DFT results

Formula	Space group	System	Method	Remark	Result	lab value
monoclinic Ba$_2$LaNbO$_6$	C2/m	-2% (001) biaxial strain	PET-OMAD-S+D3(BJ) (machine-learned potential)	-	V/N 15.5 Å³/atom	unstrained Ba2LaNbO6 (C2/m): volume = 16.10 Å³/atom (diffraction)
trigonal TlAuSnF$_6$	P3m1	-	GGA-PBEsol	-	V/N 15.5 Å³/atom	-
hexagonal RuWCN	P$\bar{6}$m2	under an applied pressure of 12 GPa	GGA-PBEsol	-	ΔV/V$_0$ -3.150 %	-
orthorhombic Pb$_2$SnTiO$_6$	Amm2	-	WC	-	V/N 13.3 Å³/atom	-
Ag5FBr4	I4/mmm	at 1.5 GPa	GGA-PBEsol	-	a-axis lattice constant 9.024 Å; length of lattice vector c 5.398 Å; theoretical density 6.634 g/cc; avg. NN distance r$_{NN}$ 2.530 Å; shortest Br–X distance (X in the first shell) 2.666 Å; maximum distance from Br to its first-shell neighbors 2.809 Å	-
InAl2P2Sb	P3m1	-	r2SCAN+D3(BJ)-ATM	-	v$_t$ (polycrystal) 3.081 km s⁻¹; Debye temperature from elastic constants 350.5 K	-
Si7Ge3Sn4	R3m	at 4.5 GPa	GGA-PBE	-	computed bandgap 0.00 eV	-
trigonal BaLi$_2$S$_2$	P$\bar{3}$m1	-	DFT-LDA	-	elastic modulus C$_{33}$ 93.74 GPa; elastic modulus C$_{44}$ 33.68 GPa; Poisson's ratio (Voigt–Reuss–Hill average) 0.235; aggregate compressional wave velocity V$_P$ 4.991 km s⁻¹; v$_t$ (polycrystal) 2.937 km s⁻¹; Debye temperature from elastic constants 347.9 K	-
B2 TiPt	-	-	r²SCAN	-	V/N 15.8 Å³/atom	volume = 16.26 Å³/atom (diffraction)
ordered PbSe$_{0.5}$S$_{0.5}$	-	two-dimensional crystal	DFT-LDA	-	E$_f$ -0.42 eV atom⁻¹	-
tetragonal ordered Sn$_{0.5}$Ge$_{0.5}$O	P4/nmm	-0.8% (001) biaxial strain	rev-vdW-DF2	-	average electron effective mass 0.29 m0	-
monoclinic LiFeS$_2$O$_8$	C2/m	+1.5% (100) biaxial strain, out-of-plane dimension fixed	GGA-PBEsol	doubtful	computed bandgap 0.71 eV	-